Simulation summary

Compound & Symmetry & Case & experiment & Method & Remark & Result \\
\hline
gadolinium niobate & C2/c & (001) biaxial strain, ε = +1% & GdNbO4 (C2/c): b = 11.09 Å (diffraction, on the paper's own axes) & DFT-PBEsol & - & a 7.123 Å; lattice parameter b 11.14 Å; c lattice constant 5.093 Å; mass density 6.920 g/cm3; mean nearest-neighbor separation 1.956 Å; distance from oxygen to the closest atom in its first coordination shell 1.855 Å \\
In₃Y₄BN₈ & P3m1 & - & - & DFT-HSE06 & - & a 3.633 Å; c lattice constant 22.09 Å; mass density 5.413 g/cm3; mean nearest-neighbor separation 2.088 Å; distance from indium to the closest atom in its first coordination shell 2.144 Å; longest In–neighbour distance in the first coordination sphere 2.345 Å \\
In₂Ga₂B₄AsP₇ & P1 & P1 atomic arrangement with 32% mixed pairs & - & DFT-HSE06 & - & a 6.190 Å; lattice parameter b 7.111 Å; c lattice constant 7.342 Å; mass density 4.365 g/cm3; mean nearest-neighbor separation 2.102 Å \\
W₅Te₈ & C2/m & under uniaxial strain of +0.75% in the [001] direction & - & DFT-r2SCAN & - & a 12.56 Å; lattice parameter b 7.759 Å; c lattice constant 8.980 Å; mass density 10.23 g/cm3; mean nearest-neighbor separation 2.687 Å; distance from tungsten to the closest atom in its first coordination shell 2.650 Å \\
Ti₅SnSi₂ & I4/mcm & - & - & DFT-r2SCAN & - & a 6.667 Å; c lattice constant 11.94 Å; mass density 5.185 g/cm3; mean nearest-neighbor separation 2.592 Å \\
C₆H₂₀Cl₂N₂O₁₀ & C2/c & P = 3 GPa & C6H20Cl2N2O10 (C2/c): a = 16.86, b = 7.266, c = 14.453 Å (single crystal, 150 K, single-crystal X-ray diffraction, on the paper's own axes) & rVV10 & - & a 16.37 Å; lattice parameter b 6.997 Å; c lattice constant 13.01 Å; mass density 1.916 g/cm3; mean nearest-neighbor separation 1.164 Å; distance from chlorine to the closest atom in its first coordination shell 1.464 Å \\
ScZr₂In₃ & Cmmm & (010) biaxial strain, ε = -3.6% & - & DFT-r2SCAN & - & a 4.303 Å; lattice parameter b 13.88 Å; c lattice constant 4.252 Å; mass density 7.480 g/cm3; mean nearest-neighbor separation 3.024 Å; distance from scandium to the closest atom in its first coordination shell 3.024 Å \\
Sc2IrAgAl4 & Amm2 & - & - & DFT-r2SCAN & - & a 6.804 Å; lattice parameter b 4.196 Å; c lattice constant 9.822 Å; mass density 5.896 g/cm3; mean nearest-neighbor separation 2.602 Å; distance from scandium to the closest atom in its first coordination shell 2.752 Å \\
Mg3HgZn2S6 & P1 & Cm order with 33% unlike pairs & - & DFT-PBEsol & - & a 3.950 Å; lattice parameter b 7.604 Å; c lattice constant 9.352 Å; mass density 3.782 g/cm3; mean nearest-neighbor separation 2.380 Å \\
zirconium disilicide & Cmcm & (010) biaxial strain, ε = -1% & ZrSi2 (Cmcm): a = 3.72, b = 14.76, c = 3.67 Å (diffraction, on the paper's own axes); unstrained ZrSi2 (orthorhombic, Cmcm): density 4.88 g/cm³ (theoretical density) & DFT-r2SCAN & - & a 3.651 Å; lattice parameter b 14.99 Å; c lattice constant 3.628 Å; mass density 4.931 g/cm3; mean nearest-neighbor separation 2.551 Å; distance from silicon to the closest atom in its first coordination shell 2.374 Å \\
Ru₂Ir₃Co & Amm2 & - & - & DFT-PBEsol & - & a 4.258 Å; lattice parameter b 2.694 Å; c lattice constant 13.88 Å; mass density 17.47 g/cm3; mean nearest-neighbor separation 2.604 Å; distance from iridium to the closest atom in its first coordination shell 2.576 Å \\
ZrNiAs & Cmcm & (001) biaxial strain, ε = -1.6% & - & r2SCAN+D3(BJ) & - & a 3.556 Å; lattice parameter b 13.79 Å; c lattice constant 4.024 Å; mass density 7.566 g/cm3; mean nearest-neighbor separation 2.363 Å; distance from arsenic to the closest atom in its first coordination shell 2.204 Å \\
YbRu₂O₄ & P2/m & - & - & DFT-r2SCAN & doubtful: the cells may differ in a second way, such as a distortion that only some of them made, so their differences needn't come from the stated change & a 5.765 Å; lattice parameter b 3.344 Å \\
Fe4Ir & I4/m & - & - & DFT-PBEsol & - & a 6.447 Å; c lattice constant 2.835 Å; mass density 11.71 g/cm3; mean nearest-neighbor separation 2.459 Å \\
URu₂Si₂ & I4/mmm & - & a = 4.129, c = 9.575 Å (diffraction), density 10.1 g/cm³ (body-centred tetragonal) & DFT-PBEsol & not the ground state & a 4.098 Å; c lattice constant 9.468 Å; mass density 10.37 g/cm3; mean nearest-neighbor separation 2.518 Å \\
potassium manganese chloride & Pm3̄m & P = 2 GPa & KMnCl3 (tetragonal perovskite) at ambient pressure: density 2.67 g/cm³ (flotation in toluene) & DFT-HSE06 & - & a 4.954 Å; mass density 2.738 g/cm3; mean nearest-neighbor separation 2.682 Å; distance from chlorine to the closest atom in its first coordination shell 2.477 Å; longest Cl–neighbour distance in the first coordination sphere 2.477 Å; ΔV/V_0 -5.067 % \\
Zr₂CoNi & Amm2 & - & - & DFT-r2SCAN & - & a 4.042 Å; lattice parameter b 3.244 Å; c lattice constant 9.914 Å; mass density 7.665 g/cm3; mean nearest-neighbor separation 2.639 Å; distance from zirconium to the closest atom in its first coordination shell 2.641 Å \\
Co₃Pd & P6̄m2 & spin polarization neglected & - & DFT-PBEsol & - & a 2.543 Å; c lattice constant 8.045 Å; mass density 10.44 g/cm3; mean nearest-neighbor separation 2.412 Å \\
ordered ZnSe₀.₃₇₅Te₀.₆₂₅ & P3m1 & - & - & DFT-r2SCAN & - & a 4.200 Å; c lattice constant 27.61 Å; mass density 5.503 g/cm3; mean nearest-neighbor separation 2.538 Å \\
Hf₂TiCrN₄ & Pmm2 & (100) biaxial strain, ε = +0.8% & - & DFT-PBEsol & - & a 3.072 Å; lattice parameter b 4.429 Å; c lattice constant 6.126 Å; mass density 10.22 g/cm3; mean nearest-neighbor separation 2.127 Å; distance from nitrogen to the closest atom in its first coordination shell 2.061 Å \\
C₄H₆N₄O₃S₂ & P1̄ & P = 3 GPa & C4H6N4O3S2 (P-1): a = 5.318, b = 9.065, c = 9.43 Å (single crystal, single-crystal X-ray diffraction, on the paper's own axes) & HSE06+D3 & - & a 5.054 Å; lattice parameter b 8.535 Å; c lattice constant 8.845 Å; mass density 2.071 g/cm3; mean nearest-neighbor separation 1.219 Å; distance from hydrogen to the closest atom in its first coordination shell 1.021 Å \\
Pb₂Sn₆Se₇S & Cm & (010) biaxial strain, ε = -1% & - & r2SCAN+rVV10 & - & a 12.56 Å; lattice parameter b 8.520 Å; c lattice constant 8.538 Å; mass density 6.681 g/cm3; mean nearest-neighbor separation 2.720 Å; distance from selenium to the closest atom in its first coordination shell 2.672 Å \\
HfZn₃AlGa₂ & C2/m & C2/m atomic arrangement with 67% mixed pairs & - & DFT-r2SCAN & - & a 9.470 Å; lattice parameter b 5.569 Å; c lattice constant 5.701 Å; mass density 7.246 g/cm3; mean nearest-neighbor separation 2.747 Å \\
Al₅Ga₂P₆As & R3m & P = 4 GPa & - & DFT-HSE06 & - & a 3.833 Å; c lattice constant 65.71 Å; mass density 3.189 g/cm3; mean nearest-neighbor separation 2.340 Å; distance from arsenic to the closest atom in its first coordination shell 2.377 Å; longest As–neighbour distance in the first coordination sphere 2.415 Å \\